{"compound": "Na2ZnSiSe4", "space_group": "I-4", "method": "r2SCAN", "formation energy [eV/atom]": -0.96}
{"compound": "orthorhombic hafnium pentatelluride (HfTe5)", "space_group": "Cmcm", "system": "scheme: MBD-FI, parts: layers", "method": "HSE06+TS (on r2SCAN+rVV10's structures)", "HSE06 exfoliation energy E_exf with TS dispersion correction [meV/Å^2]": 18.3}
{"compound": "triclinic strontium germanate (SrGeO3)", "space_group": "P-1", "method": "r2SCAN", "electronic part of the relative permittivity at the r²SCAN level": 3.01}
{"compound": "monoclinic PrCuSe2", "space_group": "P21/c", "method": "r2SCAN", "V/N [Å³/atom]": 22.9, "experimental value": "volume 22.32 Å³/atom (diffraction)"}
{"compound": "Hg4Se3S", "space_group": "Pmn21", "system": "neutral Hg vacancy, Hg-rich", "method": "r2SCAN+rVV10", "defect formation energy [eV]": 1.67}
{"compound": "tetragonal NaNd4Se5", "space_group": "I4/m", "method": "r2SCAN", "V/N [Å³/atom]": 26.5}
{"compound": "monoclinic Bi2HgSe4", "space_group": "C2/m", "method": "r2SCAN+rVV10", "shear modulus of elasticity [GPa]": 13, "E [GPa]": 34}
{"compound": "olivine magnesium orthosilicate", "method": "r2SCAN+U", "formation energy [eV/atom]": -3.16, "experimental value": "formation enthalpy -2178 kJ/mol (forsterite, 298 K)"}
{"compound": "monoclinic BaHf4N6", "space_group": "C2/m", "method": "r2SCAN", "net magnetic moment μ [μB per atom]": 0.00}
{"compound": "monoclinic Au3In20NbSe32", "space_group": "Cm", "method": "r2SCAN+rVV10", "shear modulus of elasticity [GPa]": 13, "E [GPa]": 34}
{"compound": "hexagonal CaGa5", "space_group": "P6/mmm", "method": "r2SCAN+rVV10", "calculated bandgap [eV]": 0.00}
{"compound": "monoclinic Li3Ba2TaN4", "space_group": "C2/c", "method": "HSE06", "calculated smallest direct gap [eV]": 3.60}
{"compound": "cubic indium arsenide", "space_group": "F-43m", "method": "r2SCAN+rVV10", "surface energy γ of the lowest-energy face in its most stable termination [J m⁻²]": 0.69}
{"compound": "trigonal Mn2TiSe6", "space_group": "P-3m1", "method": "r2SCAN+rVV10", "V/N [Å³/atom]": 21.4}
{"compound": "Sm3Co2Ge3", "space_group": "Cmcm", "system": "(010) surface", "method": "r2SCAN", "surface formation energy [J m⁻²]": 0.85}
{"compound": "tetragonal FePd4", "space_group": "I4/m", "method": "r2SCAN+rVV10", "calculated bandgap [eV]": 0.00}
{"compound": "monoclinic YAl3N4", "space_group": "Cm", "method": "r2SCAN", "formation energy [eV/atom]": -1.44}
{"compound": "monoclinic MgHg2Te3", "space_group": "Cc", "method": "r2SCAN", "V/N [Å³/atom]": 34.9}
{"compound": "monoclinic ZnGeSbAs", "space_group": "Cc", "method": "HSE06", "hole Fermi surface complexity factor (HSE06)": 1.1, "hole mass mh along the lowest-mass direction with the HSE06 hybrid functional [m_e]": 0.13, "largest eigenvalue of the HSE06 hole effective mass tensor [m_e]": 0.48, "smallest HSE06-calculated vertical energy distance from the hole band to the next band near the VB edge [eV]": 0.06, "assured HSE06 complexity factor for holes": 1.1, "assured HSE06 hole DOS effective mass [m_e]": 0.24}
{"compound": "orthorhombic Gd2ZrO5", "space_group": "Cmcm", "system": "Mg in an interstitial position (Mg_i)", "method": "r2SCAN", "binding energy (BE) of one additional Mg atom [eV]": -1.65, "single-Mg insertion potential [V]": -0.82, "change in cell volume induced by one extra magnesium atom [Å³]": 2.6, "change in total magnetic moment of the cell on adding one Mg atom [μB]": 0.00}
{"compound": "trigonal Mn4RuGe3", "space_group": "P-31m", "method": "r2SCAN", "formation energy [eV/atom]": -0.23}
{"compound": "Be2TeSe", "space_group": "I-42d", "method": "the study of doping limits (r2SCAN+rVV10, against HSE06's band edges)", "CBM energy minus n-type Fermi-level pinning energy [eV]": 0.51, "p-type doping limit above the VBM [eV]": -0.69}
{"compound": "CsCl-type LaZn(210)", "space_group": "Pm-3m", "method": "r2SCAN+rVV10", "surface formation energy [J m⁻²]": 1.17}
{"compound": "trigonal Ag5In2O6", "space_group": "P-31m", "method": "r2SCAN", "D_calc [g/cm^3]": 7.81, "energy relative to competing phases [meV/atom]": 27, "energy of cohesion [eV/atom]": 3.57, "total DOS at the Fermi energy [per eV per atom]": 0.45}